Calculated properties

## LaRu2Si2 (space group I4/mmm, no. 139)
LAK results
heat of formation: -0.94 eV/atom

## Cd3PbF8 (space group Pm-3m, no. 221)
GLLB-SC results
computed energy gap: 4.80 eV

## defect chalcopyrite CdGa2S4 (space group I-4, no. 82), under 1.5 GPa pressure
PET-OMAD-S (machine-learned potential) results
Hill shear modulus: 23.15 GPa
Hill Young's modulus EH: 59.50 GPa
elastic stiffness c11: 65.62 GPa
elastic stiffness c12: 30.78 GPa
elastic stiffness c13: 39.96 GPa
elastic stiffness c33: 63.83 GPa

## zinc-blende GaSb (space group F-43m)
r²SCAN+D3(BJ) results
volume per atom: 28.4 Å³ per atom

## GaAs
MS2 results
volume per atom: 22.5 Å³ per atom
measured: volume = 22.59 Å³/atom (diffraction)

## GaAlN2 (space group P3m1, no. 156), +2% (11-20) biaxial strain, out-of-plane dimension fixed
PBEsol+D3 results
electron effective mass m*: 0.21 m_e

## B1 CaTe, -3% biaxial strain parallel to (111)
PBE+rVV10L results
volume per atom: 30.9 Å³ per atom
measured: unstrained CaTe (Fm-3m): volume = 31.93 Å³/atom (diffraction)

## WMoN2 (space group P-6m2, no. 187)
PET-OMAD-S (machine-learned potential) results
heat of formation: -0.43 eV/atom

## rock-salt ScSb (space group Fm-3m)
DFT-PBE results
average DOS within approximately ±0.2 eV of the Fermi level: 0.180 states/eV per atom
Fermi velocity averaged over the Fermi surface: 6.469 10⁵ m/s
Drude plasma energy ħω_p averaged over directions: 2.809 eV
direction-averaged resistivity scaling figure of merit (ρ0λ): 42.02 10⁻¹⁶ Ω m²

## cubic CaF2, under 5 GPa pressure
PET-MAD-S 1.6 (machine-learned potential) results
volume per atom: 12.8 Å³ per atom
measured: CaF2 (Fm-3m) at ambient pressure: volume = 13.59 Å³/atom (298 K, diffraction)

## GaP
WC results
computed energy gap: 1.45 eV
measured: band gap = 2.3 eV (zincblende, 300 K)

## TaNbMoC2 (space group R3m)
DFT-PBEsol results
computed energy gap: 0.00 eV